DFT results

Calculations on Y2O3 [R-3c] (-1.6% biaxial strain in the (11-20) plane) with DFT (PBE) yield a cell volume per atom of 14 Å³ per atom. As measured, unstrained Y2O3 (Ia-3) has a volume of 14.91 Å³/atom (diffraction).